| Compound | Symmetry | Functional | Result | experiment |
|---|---|---|---|---|
| Eu3Rh8B6 | Fmmm | PBEsol, at 300 K with vibrations | PBEsol volume at room temperature including vibrational effects 13.52 Å3/atom | volume 13.71 Å³/atom (diffraction) |
| Na2AgAuF4 | P2/m | r2SCAN meta-GGA | Fröhlich polaron coupling constant α_e of conduction-band electrons 3.05; large electron polaron binding energy 92.7 meV; Fröhlich α_h 2.75; large hole polaron binding energy 96.9 meV; average LO phonon energy 31 meV; electronic dielectric constant used for the polaron calculation 3.37 | - |
| RbNaTe | Pnma | HSE06+D3 | calculated minimum vertical gap between the valence and conduction bands 3.09 eV; density 3.95 g/cm^3; decomposition energy (negative if stable) -52 meV atom⁻¹ | - |
| Zr3Bi | Pm-3n | r²SCAN+rVV10 | net spin moment 0.0 Bohr magnetons per atom | - |
| CsCo4P3 | P4mm | r2SCAN meta-GGA | density 5.85 g/cm^3; decomposition energy (negative if stable) 36 meV atom⁻¹; cohesive energy E_c 4.21 eV/atom; electronic density of states at the Fermi level N(E_F) 0.45 per eV per atom | - |
| NdCo2B2 | P21/c | r2SCAN meta-GGA | volume 12 Å3/atom | NdCo2B2 (P-1): volume 12.69 Å³/atom (300 K, diffraction) |
| B20 PdAl | - | r2SCAN meta-GGA | solar absorptance of a flat surface 43 %; localized surface plasmon resonance quality factor −ε_1/ε_2 at 633 nm 0.21; reflectivity at 633 nm 56 %; daylight transmittance at a film thickness of 10 nm 35 % | - |
| YAuGe | P-6m2 | r2SCAN meta-GGA | transport spin polarisation P_t (negative for minority spin) 0.0 % | - |